orthorhombic AgIn₃Ni₂ in #65
functional: HISS
calculated band gap E_g: 0.00 eV

Sr2AuN in R-3m
functional: HSE06
calculated band gap E_g: 1.25 eV

InGa3As2Sb2 in R3m, +3% biaxial strain in the (11-20) plane, other dimensions held
functional: r²SCAN
lowest optical phonon frequency at Γ (imaginary shown as negative): 35.60 cm⁻¹

HgCd3S2Te2 in P3m1
functional: optB88-vdW
heat of formation: -0.45 eV/atom

trigonal PtSSnTe₃ in #156
functional: r²SCAN+rVV10
cell volume per atom: 26.3 Å3/atom

rhombohedral H₆LuRh in #166
functional: SG4
hole conductivity effective mass (directional harmonic mean): 0.200 m0
G_VRH: 51.87 GPa
polycrystalline Young's modulus (Hill): 130.8 GPa
stiffness matrix element C11: 184.0 GPa
stiffness matrix element C12: 50.38 GPa

monoclinic AsIn₃S₃ in #8
functional: M06-SX
calculated band gap E_g: 1.36 eV

trigonal AgPd in #156
functional: rev-vdW-DF2
density of states N(E) averaged over approximately E_F ± 0.2 eV: 0.785 states/eV per atom
average electron speed at the Fermi level: 4.141 10⁵ m/s

GeS2 in P42/nmc
functional: LDA
cell volume per atom: 20.9 Å3/atom
experiment: GeS2 (I-42d): volume 22.88 Å³/atom (diffraction)

rhombohedral BiO₃Sc in #161
functional: MS1
heat of formation: -2.43 eV/atom

orthorhombic AuB₂Hf₂ in #65
functional: PET-OMAD-S (machine-learned potential)
G_VRH: 97.21 GPa
polycrystalline Young's modulus (Hill): 245.3 GPa
Poisson's ratio (Voigt–Reuss–Hill average): 0.262
isotropic aggregate V_P: 4.614 km s⁻¹
aggregate shear-wave velocity V_S: 2.620 km s⁻¹
θ_D^el: 364.2 K

orthorhombic Cu₃Mo in #47
functional: HSE06
calculated band gap E_g: 0.00 eV